Formula	Space group	System	Functional	Calculated E_gap [eV]	expt.
tetragonal ZrGeO₄	No. 119	at 4 GPa	GGA-PBE	3.00	-
Ti2N2O	Cmc21	+2% uniaxial strain along [100], other dimensions held	HSE03	2.95	-
monoclinic AlGa₃O₆	No. 8	-1.6% biaxial strain in the (100) plane	revPBE+D3(BJ)	2.68	Al0.5Ga1.5O3 (alloy, monoclinic beta, C2/m): band gap 5.15 eV (film, XPS energy loss onset)
cubic perovskite TiCaO₃	-	-	r2SCAN meta-GGA	2.30	TiCaO3 (Pnma): band gap 3.4 eV (single crystal)
tetragonal ZrPbO₃	No. 99	-	HSE06@PBE	3.20	-
GaTe	-	two-dimensional (2D) nanosheet	GGA-PBEsol	1.54	-
rhombohedral B₂NP	No. 160	+2% biaxial strain in the (0001) plane	GFN1-xTB (tight binding)	0.97	-
tetragonal NbScSr₂O₆	No. 87	+3% uniaxial strain along [100], other dimensions held	r²SCANh	4.17	-
trigonal ZnMgSSe	No. 156	-	HSE06@PBE	2.87	-
zinc-blende HgSe	No. 216	-	HSEsol	0.00	band gap 0.0 eV (zero-gap material)
monoclinic Pd₂TiZrSi₄	No. 6	+2% biaxial strain in the (100) plane, other dimensions held	vdW-DF-C09	0.00	-
monoclinic VTiHf₂N₄	No. 10	-2.4% biaxial strain in the (001) plane, other dimensions held	GGA-PBE	0.00	-
CsCl-type CuZr	-	+1.5% biaxial strain in the (001) plane, other dimensions held	r2SCAN meta-GGA	0.00	-
orthorhombic WNbO₄	No. 31	+3.6% biaxial strain in the (001) plane	GGA-PBEsol	0.00	-
rhombohedral Al₄C₃	-	+4.5% biaxial strain in the (0001) plane	r2SCAN meta-GGA	1.49	unstrained Al4C3 (R-3m): band gap 2.0 eV (approximate value)
Ag	Fm-3m	at 3 GPa	LAK	0.00	Ag (Fm-3m) at ambient pressure: band gap 0 eV (a metal, no gap)
monoclinic GeSi₂N₄	No. 6	at 1.5 GPa	GLLB-SC	5.84	-
tetragonal Pb₂NaCsBr₆	No. 123	-	GGA-PBE	1.52	-
orthorhombic GaYS₂H₂	No. 25	on the lattice of YGaSe2H2	GGA-PBE	0.00	-
MgSnO3	R3c	at 5 GPa	HSE06 hybrid DFT	4.37	MgSnO3 (phase not stated): optical gap 3.38 eV (film, direct allowed, spray-deposited from 1:1 Mg:Sn solution, annealed at 500 C, Tauc plot)
orthorhombic SrGeS₂	No. 26	-	rev-vdW-DF2	0.89	-
α-GeTe	-	-	GW (G0W0@PBEsol)	0.46	optical gap 0.8 eV (crystalline, approximate absorption edge, probably Burstein-shifted above the true gap)
FePtNi	Imm2	on the lattice of FeCoNi	WC	0.00	-
rhombohedral ScGa₃O₆	No. 155	-	HSE06 hybrid DFT	4.93	-